Crystal, Symmetry, System, observed, Functional, Remark, Calculated band gap [eV]
KNa₂ZnH₅, "Immm, orthorhombic", "-1.5% biaxial strain in the (001) plane, other dimensions held", -, WC, -, 0.81
pyrochlore scandium disilicate, "Fd3̄m, cubic", -3% biaxial strain in the (111) plane, -, DD-RSH-CAM, -, 7.37
ordered KBaAs₀.₂₅P₀.₇₅, "P4̄3m, cubic", -, -, PBEsol+D3(BJ), -, 0.96
hexagonal-diamond germanium, "P6₃/mmc, hexagonal", +2% uniaxial strain along [1-100], -, PBEsol, -, 0.00
tungsten trioxide (WO₃), "P4/nmm, tetragonal", -, WO3 (P21/c): band gap 2.8 eV (n-type), RS-DDH, -, 1.96
cobalt sulfarsenide (CoAsS), "Pmn2₁, orthorhombic", +3.6% shear strain between [010] and [001], "unstrained CoAsS (cobaltite, Pca21): band gap 0.6 eV (298 K)", r2SCAN, doubtful: the gap is so narrow that the bands may be crossed or inverted, 0.07
Sr₂OBr₂, "Ibam, orthorhombic", -, -, TASK, -, 5.64
HfFeIrZn, "F4̄3m, cubic", -, -, PBEsol+SOC, -, 0.00
Sc₉Hf₂Zr, "Immm, orthorhombic", "-2.25% uniaxial strain along [010], other dimensions held", -, r2SCAN, -, 0.00
MgCdZnSe₃, "Cm, monoclinic", -, -, HSE06, -, 2.35
Ta₂ZrWC₃, "R3m, rhombohedral", -, -, HSE06, -, 0.00
Nb₅In₃, "Cmmm, orthorhombic", -, -, HSE06, -, 0.00
ordered In₀.₂Ga₀.₂Al₀.₆P, "R3m, rhombohedral", -, -, HSE06, -, 1.82
Pt2Si, I4/mmm, -1.2% biaxial strain in the (100) plane, -, r2SCAN, -, 0.00
Ag₂CdSiS₃Te, "Cm, monoclinic", -, -, rev-vdW-DF2, -, 0.49
B2 MgSc, -, -, -, r2SCAN, -, 0.00
CaAu₂Ge₂, "I4/mmm, tetragonal", on the lattice of CaPd2Ge2, -, HSE06, -, 0.00
molybdenum trioxide-II, -, "+1.5% uniaxial strain along [001], other dimensions held", "unstrained MoO3 (orthorhombic alpha-MoO3, Pnma): band gap 3.2 eV", mBJ, -, 2.65
Cu₂CdGeSe₂Te₂, "Fmm2, orthorhombic", -, -, r2SCAN, doubtful: the gap is so narrow that the bands may be crossed or inverted, 0.02
InGaB2N4, Amm2, +1.2% uniaxial strain along [010], -, r²SCAN+D3(BJ)-ATM, -, 2.22
MnCo2Sn, Fm-3m, -3% biaxial strain in the (001) plane, -, HSE06, -, 0.00
MgAgPdAu, "Pmmm, orthorhombic", -, -, HSE06, -, 0.00
ordered Ta₀.₅Nb₁.₅Ni, "Amm2, orthorhombic", -2.4% biaxial strain in the (100) plane, -, HSE06, -, 0.00
MgZn₂STeSe, "C2, monoclinic", -, -, RS-DDH, -, 2.62
Cu₇Si, "Fm3̄m, cubic", -, -, WC, -, 0.00
ordered PbGe₀.₂Sn₀.₈, "I4̄m2, tetragonal", at 4 GPa, -, LDA, -, 0.00
Al5PSb4, R3m, -, -, HSEsol, -, 0.90
CdZn₂Se₃, "P3m1, trigonal", -, -, r2SCAN, -, 1.32
tantalum pentoxide (Ta₂O₅), "Cmmm, orthorhombic", +2.4% biaxial strain in the (100) plane, unstrained Ta2O5 (phase not stated): band gap 4.0 eV (approximate), DD-RSH-CAM+SOC, -, 4.64
cesium hexafluoroosmate(V) (CsOsF₆), "R3̄, rhombohedral", -, -, r²SCANh, -, 3.31
Pt2CuGa, Fmmm, -, -, rev-vdW-DF2, -, 0.00
MgVRh₂, "P4/mmm, tetragonal", -, -, HSE06, -, 0.00